AlFeNP in P3m1, #156 | hybrid DFT (HSE06) (remark: not the ground state) | maximum local spin moment 3.947 Bohr magnetons
YScSi2O7 in C2 | DFT (r2SCAN) | calculated smallest direct gap 5.556 eV
CuAu-type Ga0.5In0.5P, at p = 1.5 GPa | DFT (r2SCAN) | mean atomic volume 22.5 Å^3/atom
rock-salt NiO, ε_biax = +1.6% in the (110) plane, all other strains zero | DFT (PBE) (remark: not the ground state) | electronic DOS in a window of about ±0.2 eV centered on the Fermi energy 0.471 states/eV per atom | Fermi velocity averaged over the Fermi surface 2.625 10⁵ m/s | spin polarization ratio near the Fermi energy 11.45 % | maximum local spin moment 1.522 Bohr magnetons [experiment: unstrained NiO (Fm-3m): ordered moment = 2.2 μB (for Ni, 300 K, magnetic X-ray scattering)]
AlB3N3As in Pmm2, on the lattice of AlB3N3P | r²SCAN+D3(BJ) | calculated Eg 0.95 eV
bcc In | PET-OMat-S (machine-learned potential) | mean atomic volume 27.7 Å^3/atom [experiment: In (I4/mmm): volume = 25.49 Å³/atom (diffraction)]
B1 HfN | DFT (LDA) | electronic DOS in a window of about ±0.2 eV centered on the Fermi energy 0.291 states/eV per atom | Fermi velocity averaged over the Fermi surface 11.31 10⁵ m/s
GaAuSSe in P-6m2, #187 | r²SCAN+D3(BJ) | electronic DOS in a window of about ±0.2 eV centered on the Fermi energy 0.332 states/eV per atom
2H-SiC, ε_[0001] = -1.5%, uniaxial | DFT (LDA) | directional harmonic mean hole mass ⟨1/mh*⟩⁻¹ 0.636 m₀ | total energy per atom referenced to zero strain 4.096 meV/atom | axial stress under uniaxial loading (tensile positive) -8.722 GPa [experiment: unstrained SiC (phase not stated): hole mass = 1 m_e (mean value)]
TiAuAg2 in P4/mmm | EAM (force field) (remark: without LO-TO splitting) | ω_max(Γ) 207 1/cm
Ge2SSe, sheet, +2.4% biaxial strain in its plane | DFT (r2SCAN) | ionisation energy 4.88 eV
W4VSi10 in I4/mmm, #139, biaxial ε∥ = +2%, (100) plane | DFT (PBEsol) | electronic DOS in a window of about ±0.4 eV centered on the Fermi energy 0.220 states/eV per atom
Fe9PtNi2 in P4/mmm, at 15 GPa | DFT (PBEsol) | electronic DOS in a window of about ±0.4 eV centered on the Fermi energy 1.148 states/eV per atom | spin polarization ratio near the Fermi energy -30.65 % | maximum local spin moment 2.530 Bohr magnetons
Ag in Fm-3m | revPBE | B0 78 GPa [experiment: bulk modulus = 101.2 GPa (single crystal, from literature single-crystal elastic constants)]
BeSO4 in F-43m | PBE+D3(BJ) | E_f -1.81 eV atom⁻¹ [experiment: BeSO4 (α, I-4): formation enthalpy = -288.05 kcal/mol (298 K)]
Al3NP2 in P3m1, #156, biaxial ε∥ = +1.5%, (0001) plane | DFT (r2SCAN) | lowest zone-center optical phonon frequency (negative if imaginary) 102.0 1/cm
wurtzite BeTe | PBE+D3 | calculated Eg 2.88 eV [experiment: BeTe (zinc blende, F-43m): band gap = 2.8 eV (300 K, indirect, optical reflection)]
Cu3BaO4 in Cmmm, #65 | DFT (PBE) | calculated Eg 0.00 eV
HfZrCN in P3m1 | PET-OMAD-S (machine-learned potential) (remark: without LO-TO splitting) | ω_max(Γ) 631 1/cm
TaYO4 in P-4m2, #115 | HSEsol | calculated smallest direct gap 4.258 eV [experiment: TaYO4 (C2/c): optical gap = 5.0 eV (single crystal, absorption edge from Tauc plots of polarized transmittance)]
ordered Sr0.5Ca0.5TiO3 in Cmcm, #63, biaxial ε∥ = -0.75%, (010) plane | rigid-ion Morse (force field) | total energy per atom referenced to zero strain 1.025 meV/atom | average of the two in-plane principal stresses (tension taken as positive) -1.873 GPa
BaSrTi2O6 in I4mm, -1% uniaxial strain along [100] | DFT (PBE) | electron effective mass 0.57 m₀
InSc4YN6 in Cm, #8, ε_[010] = -1.5%, uniaxial | DFT (LDA) | directional harmonic mean hole mass ⟨1/mh*⟩⁻¹ 0.373 m₀
Ni3Al4 in C2/m, -1% uniaxial strain along [010] | DFT (PBEsol) | electronic DOS in a window of about ±0.2 eV centered on the Fermi energy 0.488 states/eV per atom
ordered W0.75Mo0.25O3 in P4/mmm, #123 | DFT (PBEsol) | E_f -2.10 eV atom⁻¹
HfSi5N8 in Pm, #6, using the GeSi5N8 cell parameters | HSE06@PBE | calculated Eg 4.55 eV
Cu3NiRu in I4mm, #107, biaxial ε∥ = -1.6%, (110) plane | DFT (LDA) | electronic DOS in a window of about ±0.2 eV centered on the Fermi energy 0.981 states/eV per atom
Ga2InSb2As in Cm, #8 | DFT (PBEsol) | mean atomic volume 28.4 Å^3/atom
Ti in Im-3m, #229, at p = 2 GPa | GFN1-xTB (tight binding) | mean atomic volume 17.5 Å^3/atom [experiment: Ti (Im-3m) at ambient pressure: volume = 17.68 Å³/atom (298 K, diffraction)]
InSc5N6 in P-3m1, #164 | DFT (LDA) | mean atomic volume 11.1 Å^3/atom
wurtzite CdO in P6_3mc, #186, biaxial ε∥ = +3%, (11-20) plane | PET-OMat-S (machine-learned potential) | total energy per atom referenced to zero strain 9.431 meV/atom | average of the two in-plane principal stresses (tension taken as positive) 2.946 GPa
MnCaCO5 in Cm, #8 | PBE+U | calculated gap between occupied and unoccupied bands at the sampled k-points (may overestimate the band gap, reported as 0 below 0.1 eV) 0.00 eV